DFT results

Sc2BiAs in R-3m, No. 166 was studied in r2SCAN, where its computed band gap Eg equals 0.00 eV.
Cs2BrClF2 in Cmmm, No. 65 was studied in r2SCAN, where its computed band gap Eg equals 3.14 eV.
LuNiCu4 in F-43m, No. 216 was studied in r2SCAN, where its computed band gap Eg equals 0.00 eV.
Within HSE06+D3, Tl4I3Br in Pm-3m is found to have a computed band gap Eg of 2.05 eV.
silver tantalate in R-3c, No. 167 was studied in r2SCAN, where its computed band gap Eg equals 2.33 eV.
When GaTaO4 (P2/c) is measured, the band gap is 4.61 eV (powder, diffuse reflectance). Within DD-r²SCANH with spin-orbit coupling, wolframite-type gallium orthotantalate is found to have a computed band gap Eg of 5.98 eV.
Within PBEsol, Dy2ZrS4 in Cmmm, No. 65 (remark: 4f levels left out) is found to have a computed band gap Eg of 0.00 eV.
Within r²SCAN+rVV10, Ag2HgSiTe4 in P-42m, No. 111 is found to have a computed band gap Eg of 0.00 eV.
SiP2OF2 in P-1, No. 2 was studied in r²SCAN+rVV10, where its computed band gap Eg equals 0.93 eV.
Ba3Sr2Ge3 in Cmcm, No. 63 was studied in r2SCAN, where its computed band gap Eg equals 0.00 eV.
Within HSE06, InTiSbO6 in P42nm is found to have a computed band gap Eg of 3.75 eV.
Within r2SCAN, Rh2CdSn in Fm-3m, No. 225 is found to have a computed band gap Eg of 0.00 eV.
Within HSE06, NbSi2P4H in P6_3/mmc, No. 194 is found to have a computed band gap Eg of 2.07 eV.
ordered Hf0.75Zr0.25N in Pm-3m, No. 221 was studied in r2SCAN, where its computed band gap Eg equals 0.00 eV.
LiTe7 in Pm-3m, No. 221 was studied in r²SCAN+rVV10, where its computed band gap Eg equals 0.00 eV.
Within HSE06, Sr2BiTaO6 in P2_1/c, No. 14 is found to have a computed band gap Eg of 3.51 eV.
KSnP in P3m1, No. 156 was studied in HSE06, where its computed band gap Eg equals 1.51 eV.
Y2PtP in P6_3/mmc, No. 194 was studied in r2SCAN, where its computed band gap Eg equals 0.00 eV.
As measured, SrO (Fm-3m) has a band gap of 5.8 eV. Within GW (G0W0 from r²SCAN), rock-salt strontium monoxide in Fm-3m, No. 225 (start: r²SCAN) is found to have a computed band gap Eg of 5.61 eV.
CdGaPS in Pmn2_1, No. 31 was studied in HSE06, where its computed band gap Eg equals 2.14 eV.
LiCa2LuSe4 in Cmmm, No. 65 was studied in HSE06, where its computed band gap Eg equals 2.78 eV.
Within DD-r²SCANH with spin-orbit coupling, cubic elpasolite cesium sodium yttrium fluoride is found to have a computed band gap Eg of 12.39 eV.
Within G0W0 with spin-orbit coupling, Li3BiTe3 in R3c, No. 161 is found to have a computed band gap Eg of 2.12 eV.
Li8TiS6 in P63cm was studied in HSE06, where its computed band gap Eg equals 3.49 eV.